We ran mBEEF on tetragonal CsAgCl2(001) [P4/nmm] (9.7 Å thick) and found that its electron affinity is 2.41 eV.
We ran DFT-PBEsol on tetragonal LaAuO(101) [P4/nmm] (3.5 Å thick) and found that its electron affinity is 2.62 eV.
When monoclinic GeSiC(010) [Cm] (9.9 Å thick) is calculated with DFT-HSE06 (remark: doubtful), the electron affinity is 4.63 eV.
When orthorhombic KBa2BiO5(100) [Immm] (8.6 Å thick) is calculated with DFT-HSE06, the electron affinity is 2.03 eV.
We ran DFT-PBEsol on rhombohedral Sc6ReO12(11-20) [R-3] (9.2 Å thick) and found that its electron affinity is 2.43 eV.
We ran DFT-r2SCAN on orthorhombic Sc2Se2Te(100) [Immm] (7.8 Å thick) and found that its electron affinity is 3.98 eV.
When the (010) surface of YSbS3 [P21/m] (10.1 Å film) is calculated with DFT-PBEsol, the electron affinity is 3.50 eV.
When TiO2 (phase not stated) is measured, the electron affinity is 4.2 eV (approximate, solar cell photoanode). When brookite titanium dioxide(010) (13.8 Å thick) is calculated with DFT-PBEsol, the electron affinity is 5.48 eV.
When the (11-20) surface of In3AlSb4 [P3m1] (4.5 Å film) is calculated with DFT-r2SCAN, the electron affinity is 3.64 eV.
When trigonal KCaSbI6(11-20) [P312] (15.7 Å thick) is calculated with DFT-r2SCAN, the electron affinity is 4.09 eV.
When a neutral missing S atom (VS) (site 4 of 4) in a sheet of W2MoS4Te2 (cell size N_atoms = 27) is calculated with DFT-r2SCAN (remark: doubtful), the electron affinity is 3.80 eV.
When rhombohedral Ba2PdSe(11-20) [R-3m] (4.6 Å thick) is calculated with DFT-HSE06, the electron affinity is 1.92 eV.
When orthorhombic Li9BiSb2(001) [Immm] (20.8 Å thick) is calculated with DFT (LDA), the electron affinity is 3.26 eV.
When an isolated sheet of hexagonal platinum disulfide [P63mc] (2 layers thick) is calculated with r2SCAN+D3(BJ) (remark: doubtful), the electron affinity is 4.79 eV.
We ran mTASK on tetragonal TlAlPo2(101) [I4/mcm] (5.4 Å thick) and found that its electron affinity is 2.42 eV.
When monoclinic Ba2BiNbO6(010) [C2/m] (6.0 Å thick) is calculated with DFT (LDA), the electron affinity is 2.16 eV.
We ran DFT-HSE06 on β-strontium cyanamide(11-20) [R-3m] (3.9 Å thick) and found that its electron affinity is 1.55 eV.
When a neutral Se-on-S antisite (site 4 of 5) in a sheet of Sn4GeS5Se5 (30-atom cell) is calculated with HSEsol (remark: doubtful), the electron affinity is 5.48 eV.
When an isolated sheet of monoclinic Hf3Pt2Se10 [C2/m] (2 layers thick) is calculated with r2SCAN+D3(BJ), the electron affinity is 4.80 eV.
We ran HISS on triclinic NaBH3(010) [P-1] (12.7 Å thick) and found that its electron affinity is 0.57 eV.
When tetragonal K2MnCl4Br2(101) [I4/mmm] (5.7 Å thick) is calculated with PBEsol+U+SOC, the electron affinity is 5.83 eV.
When orthorhombic SrYAgSTe2(010) [Cmcm] (21.4 Å thick) is calculated with r2SCAN+D3(BJ), the electron affinity is 2.27 eV.
When monoclinic Pb2PdCl6(001) [P21/c] (8.1 Å thick) is calculated with r2SCAN+rVV10, the electron affinity is 4.86 eV.
We ran HSE06+D3 on an isolated sheet of monoclinic SbGaTe3 [P21/m] (2 layers thick) and found that its electron affinity is 4.37 eV.
Measurements on GeS (Pnma) find an electron affinity of 4.11 eV (photoemission ionisation energy minus band gap). When a sheet of orthorhombic GeS [Pnma] (4 layers) is calculated with MS2, the electron affinity is 3.60 eV.
When the (001) surface of CaLaAgTe3 [P21/m] (9.5 Å film) is calculated with HSE12s, the electron affinity is 3.92 eV.
When the (001) surface of Ca5Se4Te [I4/m] (9.0 Å film) is calculated with PBEsol+D3, the electron affinity is 2.28 eV.
When the (010) surface of Hg2ZnS3 [Cmc21] (7.0 Å film) is calculated with rMS-RPBEl, the electron affinity is 4.20 eV.
We ran DFT-r2SCAN on the (11-20) surface of La2ZnCrO6 [R-3] (11.1 Å film) and found that its electron affinity is 4.72 eV.
We ran rev-vdW-DF2 on an isolated sheet of monoclinic In2Ga2SSe3 [Pm] (2 layers thick) (remark: doubtful) and found that its electron affinity is 4.85 eV.
We ran r2SCAN+rVV10 on a Li-on-Cu substitution (LiCu) in a sheet of copper germanate (substitution level 1/6) and found that its electron affinity is 6.88 eV.
We ran HISS on a (010)-oriented slab of MgCdHgS3 (thickness ≈ 8 Å, indexed as {100} in the underlying tetragonal cell, Se substituted for the outermost S) and found that its electron affinity is 3.92 eV.